DFT results

We ran PET-OMat-S (machine-learned potential) on monoclinic BiBaO3 (space group C2/m, no. 12) (under 12 GPa pressure) and found that its volume is 15.7 Å³ per atom. As measured, BiBaO3 (C2/m) at ambient pressure has a volume of 16.42 Å³/atom (diffraction).